Computed values

GW (G₀W₀@r2SCAN) predicts that CdBeO2 (No. 122) has a calculated band gap E_g of 3.38 eV.

DFT-HSE06 gives MgHgO2 (R-3m) a calculated band gap E_g of 3.21 eV.

DFT-HSE06 predicts that NaPuW2O8 (No. 82) has a calculated band gap E_g of 3.05 eV.

DFT-r2SCAN gives Zr6PdIn (No. 200) a calculated band gap E_g of 0.00 eV.

DFT-HSE06 predicts that K2NaCeCl6 (No. 14) has a calculated band gap E_g of 4.86 eV.

DFT-HSE06 gives Tl2NiMn2O6 (R-3) a calculated band gap E_g of 1.59 eV.

DFT-HSE06 predicts that Rb3LiCr2Br9 (No. 164) has a calculated band gap E_g of 0.38 eV.

DFT-HSE06 gives NaAgRuF6 (No. 163) a calculated band gap E_g of 2.07 eV.

DFT-r2SCAN predicts that ScNiAuIn (F-43m) has a calculated band gap E_g of 0.00 eV.

DFT-HSE06 predicts that GaSn2Bi (No. 160) has a calculated band gap E_g of 0.00 eV.

DFT-HSE06 predicts that KHPo (No. 6) has a calculated band gap E_g of 0.00 eV.

GW (G₀W₀@r2SCAN) predicts that PdZrF6 (R-3) has a calculated band gap E_g of 5.52 eV.

GW (G₀W₀@r2SCAN) predicts that Hf7ZrO16 (No. 2) has a calculated band gap E_g of 6.05 eV.

DFT-HSE06 gives CsRb3Ag2Bi2 (No. 6) a calculated band gap E_g of 1.32 eV.

DFT-HSE06 predicts that SrCo(PO4)2 (No. 2) has a calculated band gap E_g of 0.97 eV.

DFT-HSE06 gives Sr2YRhO6 (No. 14) a calculated band gap E_g of 0.94 eV.

DFT-HSE06 predicts that Bi2OS2 (P4/nmm) has a calculated band gap E_g of 1.28 eV. When it is measured, the optical gap is 0.99 eV (from a Tauc plot that assumes a direct transition, at an unstated temperature, by diffuse reflectance, on a powder).

DFT-HSE06 predicts that Ba2AgO2Br (No. 166) has a calculated band gap E_g of 3.97 eV.

r2SCAN+rVV10 gives Li3Y2ScTe6 (C2/m) a calculated band gap E_g of 1.11 eV.

DFT-r2SCAN predicts that YZn5 (No. 191) has a calculated band gap E_g of 0.00 eV.

DFT-HSE06 predicts that Pb3Bi2Te2Se4 (R-3m) has a calculated band gap E_g of 0.74 eV.

DFT-HSE06 predicts that Ba3Ga2Ge3 (Cmcm) has a calculated band gap E_g of 0.00 eV.

DFT-HSE06 predicts that La2Au4ZnGe3 (No. 115) has a calculated band gap E_g of 0.00 eV.

DFT-r2SCAN gives Ba2MgAu3Al4 (No. 115) a calculated band gap E_g of 0.00 eV.

DFT-HSE06 predicts that CsYCoSe3 (No. 63) has a calculated band gap E_g of 2.22 eV.

DFT-HSE06 gives ZrNi5Si (No. 123) a calculated band gap E_g of 0.00 eV.

DFT-HSE06 gives Li2AgNpS4 (No. 10) a calculated band gap E_g of 0.00 eV.

DFT-HSE06 gives InS (No. 166) a calculated band gap E_g of 1.60 eV. When InS (orthorhombic, Pnnm) is measured, the band gap is 1.9 eV.

DFT-HSE06 predicts that Ba3Cr2O6 (No. 167) has a calculated band gap E_g of 4.00 eV.

DFT-HSE06 gives MnC2O4·3H2O (Pcca) a calculated band gap E_g of 4.27 eV.

DFT-HSE06 predicts that HfTi2C3 (P-3m1) has a calculated band gap E_g of 0.00 eV.

r2SCAN+U predicts that Na3In2CrO6 (No. 12) has a calculated band gap E_g of 2.62 eV.